First-principles data

rhombohedral MgCd2ZnTe4 (No. 160)
functional: PBE0
calculated Eg^dir: 2.482 eV

hexagonal BaPbSe2 (No. 194)
functional: SG4
ΔEf: -1.23 eV per atom

orthorhombic Al2NP (No. 26), ε_biax = -1% in the (010) plane
functional: MN12-L
calculated bandgap: 1.29 eV

orthorhombic LuY2N3 (No. 44)
functional: r2SCAN
remark: without LO-TO splitting
ω_max(Γ): 558 1/cm

cubic Ni4N, ε_biax = -0.8% in the (001) plane
functional: PBEsol+DMFT
calculated bandgap: 0.00 eV

tetragonal Zr2PtNiGe2 (No. 115)
functional: PBEsol
second-order elastic constant C13: 115.0 GPa
second-order elastic constant C33: 242.9 GPa
second-order elastic constant C44: 82.00 GPa
νH: 0.293
vL (polycrystal): 5.295 km s⁻¹
aggregate shear-wave velocity VS: 2.863 km s⁻¹

rhombohedral KAsF6 (No. 148)
functional: HSE06@PBE
calculated bandgap: 7.71 eV

orthorhombic RbHS (No. 63), ε_biax = -1% in the (001) plane
functional: r2SCAN+D3(BJ)
softest optical mode frequency at q = 0 (negative if unstable): 51.86 1/cm
ε∞ (isotropic average): 2.779
directionally averaged long-wavelength refractive index: 1.667

Cd2Hg4STe5 (P3m1), +1% uniaxial strain along [1-100]
functional: PBEsol
strain energy per atom: 0.292 meV/atom
applied uniaxial stress (σ > 0 for tension): 0.331 GPa

ScRhAu2 (P4/mmm)
functional: r2SCAN
remark: doubtful
average Fermi velocity: 4.816 10⁵ m/s

hexagonal IrPdGe (No. 189)
functional: LDA
average DOS within approximately ±0.2 eV of the Fermi level: 0.653 states/eV per atom

triclinic BiNbO4 (No. 2)
functional: r2SCAN
average volume per atom: 13.7 Å^3/atom
lab value: volume = 13.55 Å³/atom (diffraction)

tetragonal InGaAl2N4 (No. 111), ε_biax = +2% in the (001) plane
functional: DSH
calculated Eg^dir: 3.416 eV

monoclinic AuGeAs2 (No. 12)
functional: PET-OMAD-S (machine-learned potential)
softest optical mode frequency at q = 0 (negative if unstable): 57.30 1/cm

Ru2RhCo (P2/m)
functional: PBEsol
remark: doubtful: the average over energy may be far from the value at the Fermi level itself, and can even change the other way
average DOS within approximately ±0.2 eV of the Fermi level: 1.171 states/eV per atom

trigonal InAl5As3P3 (No. 156), ε_biax = -3% in the (0001) plane
functional: HSE06
lattice parameter a: 3.870 Å
unit-cell edge length c: 19.92 Å
D_calc: 3.647 g/cc
mean nearest-neighbour distance: 2.393 Å
min. P–1NN distance: 2.366 Å
longest P–neighbour distance in the first coordination sphere: 2.371 Å

Lu2Ni2Te (P-6m2)
functional: HSE06
remark: doubtful: it includes the strain energy of another functional's geometry
ΔEf: -0.79 eV per atom

orthorhombic PtAgCuAl3 (No. 25)
functional: PBEsol
softest optical mode frequency at q = 0 (negative if unstable): 82.97 1/cm
e-ph coupling constant: 0.433
conduction-electron mean free path at 300 K: 10.41 nm

rhombohedral Ca2SbBr (No. 166)
functional: mBEEF
hole effective mass mh* harmonically averaged over directions: 0.586 mₑ

hexagonal TiGe (No. 194)
functional: SevenNet-0 (machine-learned potential)
ΔEf: -0.56 eV per atom

rhombohedral AlBP2 (No. 160)
functional: r2SCAN-L
average volume per atom: 16.0 Å^3/atom

tetragonal MgLaCu (No. 129)
functional: PBEsol
ΔEf: -0.09 eV per atom

trigonal RbAgHfF6 (No. 149)
functional: PET-MAD-S 1.6 (machine-learned potential)
bulk modulus K: 25 GPa

monoclinic Ca4Cu3AuGa2 (No. 8), ε_biax = +1% in the (001) plane
functional: HSE06
calculated bandgap: 0.00 eV